{"formula": "CdIn", "sg": "P-6m2, #187", "xc": "PET-OMAD-S (machine-learned potential)", "V/N [A^3/atom]": 23.6}
{"formula": "hafnium disilicide", "sg": "I4/mmm, #139", "xc": "rev-vdW-DF2", "V/N [A^3/atom]": 16.1, "expt.": "HfSi2 (Cmcm): volume 16.23 Å³/atom (diffraction)"}